LaBe13 (Fm-3c): theory against experiment

### Debye temperature
| source | value | notes |
|---|---|---|
| r2SCAN | 946 K | calculated |
| experiment | 950 K | roughly, from the low-temperature heat capacity, on a single crystal |

### Density
| source | value | notes |
|---|---|---|
| r²SCAN+rVV10 | 3.02 g/cm³ | calculated |
| r2SCAN | 3.02 g/cm³ | calculated |
| experiment | 2.98 g/cm³ | X-ray density |

### Band gap
| source | value | notes |
|---|---|---|
| r2SCAN | 0.00 eV | calculated |
| r²SCAN+rVV10 | 0.00 eV | calculated |
| experiment | 0 eV | a metal, no gap |